Computed values

Compound, Symmetry, System, Method, Remark, Result, lab value
C54 TiSi2, Fddd, +3.6% (001) biaxial strain, DFT (PBEsol), -, cell volume per atom 14.7 Å³/atom, unstrained TiSi2 (Fddd): volume 14.14 Å³/atom (diffraction)
MnS, F-43m, at 2 GPa, DFT-LDA, doubtful: it includes the strain energy of another functional's geometry, H − H(NiAs-type) 499.1 meV atom⁻¹, -
Mg3ZnSe4, Cmmm, -, PBE+D3, -, conduction-band effective mass 0.24 m_0, -
Pb4SSeTe2, P2/m, -, optB88-vdW, doubtful, conduction-band effective mass 0.14 m_0, -